Pd16S7 (I-43m): theory against experiment

Formation energy: calculated: DFT-r2SCAN -0.315 eV/atom; DFT-PBEsol -0.315 eV/atom; the learned potential PET-MAD, at its own relaxed structure and not DFT's -0.16 eV/atom | expt.: -579 kJ/mol, or -0.261 eV per atom (formation enthalpy, give or take 0.016, at 298 K, by high-temperature mixing calorimetry)